Calculated properties

rhombohedral SbVC2 (No. 160); DFT-HSE06; computed minimum direct band gap 1.145 eV
D03 triiron aluminide, (110)-oriented surface, 4.0 Å film; DFT (LDA); electron work function 4.68 eV
trigonal ordered CsMg0.5Cd0.5Br3 (No. 164), (10-10)-oriented surface, 6.6 Å film; DFT-r2SCAN; surface energy per unit area 0.10 J/m2
MgZnO2 (R-3m), (10-10) surface, 5.3 Å film; DFT-PBE; mean distance to the closest neighbouring atom 1.930 Å; distance between the top and bottom atomic planes of the slab 5.817 Å; minimum nearest-neighbour distance 1.772 Å
trigonal In2AlN3 (No. 156), neutral antisite In on the Al sublattice (In_Al) (site 2 of 2), 36-atom cell, from the pure elements; MACE-MPA-0 (machine-learned potential); formation energy 2.24 eV
rhombohedral BiAsSe2Te (No. 160), 2D slab, 2 layers; SevenNet-l3i5+D3(BJ) (machine-learned potential); cleavage energy Ecl 0.34 J/m2
orthorhombic Hf2Ti2CN (No. 65), (010)-oriented surface, 7.6 Å film; rev-vdW-DF2 (remark: doubtful: it includes the strain energy of another functional's geometry); surface energy per unit area 2.78 J/m2
orthorhombic BaGe5 (No. 74), As dopant on a Ge site (As_Ge) (site 1 of 3), 10% As; rev-vdW-DF2; electronic density of states near the Fermi level (within about 0.4 eV) 0.333 states/eV per atom
YB2, (11-20) film, about 12 Å thick, with Sc for the outermost Y; DFT-PBEsol; computed band-gap energy 0.00 eV
monoclinic ZrMoTe4 (No. 11), neutral Te vacancy (V_Te) (site 1 of 4), 24-atom cell; DFT (LDA); electronic density of states near the Fermi level (within about 0.4 eV) 0.526 states/eV per atom
tetragonal HfTi2N3 (No. 139), (110)-oriented surface, 6.5 Å film; DFT-PBE; surface energy per unit area 1.29 J/m2
stannite CZTSe, I dopant on a Se site (I_Se), 1 in 20; DFT-PBE (remark: doubtful); total magnetic moment per cell 0.237 Bohr magnetons; largest on-site spin moment 0.025 Bohr magnetons
rhombohedral ScLaBiFeO6 (No. 146); MACE-MPA-0 (machine-learned potential) (remark: not the ground state); K0 111 GPa
orthorhombic RbNaS3 (No. 36); MACE-MPA-0+D3(BJ) (machine-learned potential); Voigt–Reuss–Hill shear modulus 9.12 GPa; Young's modulus E in the Hill approximation 23.93 GPa; maximum zone-centre vibrational frequency of the computational cell 455.6 1/cm; Poisson's ratio νH in the Hill approximation 0.313; speed of sound (longitudinal, polycrystalline) 3.640 km/s; polycrystalline transverse sound velocity 1.901 km/s
orthorhombic Fe3CoPdNi (No. 38), (010)-oriented surface, 3.6 Å film; DFT (LDA); electronic density of states near the Fermi level (within about 0.2 eV) 1.179 states/eV per atom; spin polarisation in the vicinity of the Fermi level -63.63 %; largest on-site spin moment 2.814 Bohr magnetons
orthorhombic HfNb2CN2 (No. 71); PET-OMat-S (machine-learned potential); K0 264 GPa
CoCu (P-6m2), (11-20) surface, 4.9 Å film; DFT-PBE; electron work function 4.12 eV
CdZn2S3 (I-4m2), (100) surface, 7.9 Å film; PBE+rVV10L; EA 4.06 eV
rutile-type palladium(II) fluoride (No. 136), (001)-oriented surface, 5.2 Å film; DFT-PBEsol; surface energy per unit area 0.59 J/m2
trigonal MgCd2PAs (No. 156), neutral Mg vacancy (V_Mg), 30-atom cell, from the pure elements; WC (remark: doubtful: it includes the strain energy of another functional's geometry); formation energy 2.25 eV
wurtzite-stannite copper cadmium germanium sulfide (No. 31), Br dopant on a S site (Br_S) (site 2 of 3), 12.5% Br; DFT-PBE (remark: doubtful: the moment doesn't fit the electron count, so bands are partly filled on this k-mesh); computed E_LUMO − E_HOMO 0.000 eV; computed maximum bandgap in the neighbourhood of the Fermi energy 0.357 eV [lab value: undoped Cu2CdGeS4 (Pmn21): band gap 2.04 eV (powder, external quantum efficiency edge)]
trigonal Pb3SeTe2 (No. 164), (10-10)-oriented surface, 7.9 Å film; PET-OMat-S (machine-learned potential); surface energy per unit area 0.30 J/m2
cubic ordered Mg0.5Cd0.5Cr2Se4 (No. 216); PBE+U; conduction-band effective mass 0.50 m_0
trigonal Ge2Sc2S5 (No. 164), 2D slab, 1 layer; AM05 (remark: doubtful: it includes the strain energy of another functional's geometry); formation enthalpy -1.15 eV/atom
tetragonal tin monoxide, Ga dopant on a Sn site (Ga_Sn), under -0.75% of biaxial strain in the (001) plane, 1 in 16; vdW-DF-C09 (remark: doubtful: it includes the strain energy of another functional's geometry); energy of substitution 0.46 eV
monoclinic ordered Ga0.875Al0.125As (No. 6), Te dopant on an As site (Te_As) (site 1 of 6), 1 in 16; DFT-PBEsol; computed maximum bandgap in the neighbourhood of the Fermi energy 0.498 eV; computed E_LUMO − E_HOMO 0.000 eV
orthorhombic RbSrCl3 (No. 63); DFT-PBEsol (remark: doubtful: it includes the strain energy of another functional's geometry); formation enthalpy -2.31 eV/atom
cubic ordered In0.75Ga0.25N (No. 215); DFT-PBEsol; mean atomic volume 14.4 Å^3/atom
zincblende TlBi, (110)-oriented surface, 9.7 Å film; DFT-PBEsol; electron work function 4.20 eV
tetragonal iron selenide (FeSe) (No. 129), 2D slab, 2 layers; DFT-PBE (remark: doubtful); electron work function 4.33 eV [lab value: FeSe (P4/nmm): work function 5.05 eV (on the (001) face, by laser photoemission, on a cleaved crystal)]
HfSnS2Se2 (Pm), sheet, 1 layer; DFT-HSE06 (remark: doubtful: the step to a band edge, which was taken from another method's bands, may not hold here); computed band-gap energy 0.45 eV
monoclinic TiSnO4 (No. 14); rigid-ion Morse (force field) (remark: doubtful: the cell and its end members may not have kept one structure); ΔH_mix relative to SnO2 (Pa-3) and TiO2 (Pa-3) -17.43 meV atom⁻¹